First-principles data

## Ga4SbP3As2 in Cm
GGA-PBE results
remark: doubtful: it includes the strain energy of another functional's geometry
ΔEf: -0.15 eV per atom

## TaSiC2 in R3m
DFT-LDA results
C13: 117.5 GPa
C33: 428.8 GPa
C44: 52.33 GPa
Hill-averaged Poisson ratio: 0.309
polycrystalline longitudinal sound velocity: 6.548 km/s
transverse wave speed cT in a polycrystalline solid: 3.440 km/s

## YRu2P2 in I4/mmm, +2% uniaxial strain along [001]
r2SCAN meta-GGA results
average Poisson strain: -0.366 %

## LaFe3Sn2 in P6/mmm
r2SCAN meta-GGA results
DOS within ~0.2 eV of EF: 0.680 states/eV per atom
spin polarisation near the Fermi level: -3.86 %
maximum local spin moment: 2.776 μ_B

## hexagonal delafossite CuScO2
GGA-PBE results
remark: without LO-TO splitting
highest optical phonon frequency at Γ: 711 cm-1

## MoRu in P-6m2, +2% uniaxial strain along [11-20]
MACE-MPA-0 (machine-learned potential) results
volume per atom: 15.0 Å³ per atom

## Sb2Se2Te in R3m, -2% biaxial strain in the (0001) plane
PBE+D3(BJ) results
lattice parameter a: 4.025 angstrom
c lattice constant: 29.22 angstrom
D_calc: 6.430 g/cm³
mean distance to the closest neighbouring atom: 2.891 angstrom
distance from tellurium to the closest atom in its first coordination shell: 2.949 angstrom
longest Te bond length in the first coordination shell: 2.949 angstrom
measured: unstrained Sb2Se2Te (R3m): a = 4.112, c = 29.495 Å (diffraction)

## BAs in P6_3mc, on the lattice of BP
GGA-PBEsol results
lowest optical phonon frequency at Γ (imaginary shown as negative): 116.9 cm-1

## TiZr2S6, sheet, +2.4% uniaxial strain in its plane, at right angles to a shortest lattice vector
r2SCAN meta-GGA results
E_vac − E_CBM: 5.60 eV

## Ca3NP in Pm-3m
GLLB-SC results
hole eff. mass (directional harmonic avg.): 0.362 mₑ

## SnMgGe2N4 in Cm, -1.2% biaxial strain in the (001) plane
GGA-PBEsol results
volume per atom: 13.1 Å³ per atom

## Cd2HgS2Se in Imm2
PET-OMat-S (machine-learned potential) results
volume per atom: 27.6 Å³ per atom

## Au
MACE-MPA-0 (machine-learned potential) results
volume per atom: 18.1 Å³ per atom
measured: volume = 16.88 Å³/atom (293 K, diffraction)

## Sn3SiO8 in C2/m, +0.5% biaxial strain in the (001) plane
rigid-ion Morse (force field) results
volume per atom: 11.0 Å³ per atom

## Sc5GaN6 in P4/mmm, +1% biaxial strain in the (001) plane
MACE-MPA-0+D3(BJ) (machine-learned potential) results
volume per atom: 11.1 Å³ per atom

## FeCo2B in Pnma
GGA-PBEsol results
DOS within ~0.4 eV of EF: 0.954 states/eV per atom
spin polarisation near the Fermi level: -50.56 %
maximum local spin moment: 2.265 μ_B

## CdZnHf4O10 in Amm2
MACE-MPA-0 (machine-learned potential) results
remark: without LO-TO splitting
highest optical phonon frequency at Γ: 654 cm-1

## InLi3Se2 in Cmme
GGA-PBEsol results
D_calc: 2.787 g/cm³
mean distance to the closest neighbouring atom: 2.481 angstrom
lattice parameter a: 7.339 angstrom
lattice constant b: 9.526 angstrom
c lattice constant: 10.01 angstrom
average distance from the Se site to its first coordination shell: 2.470 angstrom

## MnS in P4/nmm, at 2 GPa
DFT-LDA results
net spin moment: 0.52 μB/atom

## Ti2PdNiSi4 in Pm, at 4.5 GPa
GGA-PBE results
DOS within ~0.2 eV of EF: 0.428 states/eV per atom

## LiScCl4, two-dimensional structure
GGA-PBE results
mean distance to the closest neighbouring atom: 2.496 angstrom
thickness excluding van der Waals radii: 2.893 angstrom
lattice parameter a: 3.715 angstrom
lattice constant b: 6.466 angstrom
average distance from the Sc site to its 6 nearest neighbors: 2.512 angstrom

## GaB2As2Sb in P3m1
DFT-LDA results
volume per atom: 17.6 Å³ per atom

## Cu3CrMn2O6 in C2/m
PBE+U results
volume per atom: 11.9 Å³ per atom

## B2 RuAl, +1% biaxial strain in the (001) plane
DFT-LDA results
DOS within ~0.2 eV of EF: 0.800 states/eV per atom
Fermi velocity averaged over the Fermi surface: 5.516 10⁵ m/s

## InGaAl2O6 in Pm
DFT-LDA results
remark: doubtful: it includes the strain energy of another functional's geometry
ΔEf: -2.63 eV per atom

## CaSnO2 in R3m
PBE0@PBE results
computed Eg^dir: 3.912 eV

## InSn2N in P6_3/mmc
GGA-PBE results
volume per atom: 21.5 Å³ per atom

## PbSnSeTe in P4/mmm, +1.2% biaxial strain in the (001) plane
WC results
total energy per atom referenced to zero strain: 3.862 meV per atom
mean in-plane stress σ∥ (positive = tensile): 1.625 GPa

## hexagonal LaCl3, at 2 GPa
PBE0@PBE results
computed Eg^dir: 7.492 eV
measured: LaCl3 (P63/m) at ambient pressure: band gap = 7.0 eV

## In4AsN3 in P-43m
MACE-MPA-0 (machine-learned potential) results
lowest optical phonon frequency at Γ (imaginary shown as negative): 81.47 cm-1

## cubic spinel ZnIn2S4
r2SCAN meta-GGA results
volume per atom: 21.5 Å³ per atom
measured: volume = 21.21 Å³/atom (diffraction)

## Ni
GGA-PBE results
volume per atom: 10.9 Å³ per atom
measured: volume = 10.94 Å³/atom (293 K, diffraction)